C8H6Br2HgN4 (P21/c): calculated and measured properties

Volume. Calculations give 12.8 Å³/atom with r2SCAN+rVV10. In the lab it is 13.53 Å³/atom (296 K, diffraction).